How well do first-principles methods describe C20H16Cl2O4 (P-1)?

Volume: expt.: 10.60 Å³/atom (296 K, diffraction) | calculated: r2SCAN+rVV10 9.94 Å³/atom